DFT results

Calculations on Ga4IrPtSr2 [Amm2] with optB88-vdW (remark: doubtful: it includes the strain energy of another functional's geometry) yield a ΔEf of -0.68 eV atom⁻¹.
With rSCAN, we obtain for InGa3AsSb3 [P3m1] (remark: doubtful: it includes the strain energy of another functional's geometry) a ΔEf of -0.22 eV atom⁻¹.
Calculations on Ge4PdPt3 [Pm] with OFR2 (remark: doubtful: it includes the strain energy of another functional's geometry) yield a ΔEf of -0.47 eV atom⁻¹.
Calculations on C2CuK2O6 [Fdd2] with r²SCAN+D3(BJ) yield a maximum site-projected spin moment of 0.668 μB.
In the lab, InSb (F-43m) shows a volume of 33.85 Å³/atom (diffraction). Calculations on rock-salt indium(III) antimonide [Fm-3m] with GGA-PBEsol yield an average volume per atom of 27.3 A^3/atom.
Calculations on YBr3 (yttrium(III) bromide) [P63/m] with GGA-PBEsol yield a conduction-band effective mass of 1.36 m_0.
Calculations on Cd2PbSTe2 [Imm2] (+1.5% equibiaxial strain in (001)) with GGA-PBEsol yield a strain energy of 1.287 meV per atom and a half-trace of the in-plane stress tensor (compression negative) of 0.405 GPa.
With PET-OMat-S (machine-learned potential), we obtain for Au4MnTiZn2 [P4/mmm] an average volume per atom of 16.4 A^3/atom.
Measurements on unstrained Ta (Im-3m) find a volume of 18.06 Å³/atom (diffraction). With HSE, we obtain for bcc tantalum metal (+0.5% equibiaxial strain in (111)) an average volume per atom of 18.1 A^3/atom.
With r²SCAN, we obtain for Be3Pb3S2Se4 [Cm] an energy at which optical absorption first reaches 10 per micrometre of 2.430 eV, a reflectance (589 nm) of 28.69 %, a refractive index at a wavelength of 589 nm of 3.268, an extinction coefficient κ (λ = 589 nm) of 0.340, a refractive index at a wavelength of 193 nm of 1.805 and an extinction coefficient κ (λ = 193 nm) of 1.930.
With r²SCAN+D3(BJ), we obtain for As2SSe2 [C2/m] a hole effective mass (harmonic mean over directions) of 0.443 m_0 and a median ħω of optical transitions of 3.119 eV.
Calculations on CoN (cobalt mononitride) [F-43m] with GGA-PBEsol yield a reflectance (589 nm) of 67.85 %, an extinction coefficient κ (λ = 589 nm) of 4.274 and a refractive index at a wavelength of 193 nm of 1.214.